First-principles data

Within GGA-PBEsol, rock salt lanthanum nitride [Fm-3m] is found to have a volume of 18.1 Å³ per atom. Experimentally, it has a volume of 18.50 Å³/atom (diffraction). Within r²SCAN+D3(BJ), Cd₂Zn₂S₃Se [R3m] is found to have a mean electron effective mass of 0.15 electron masses.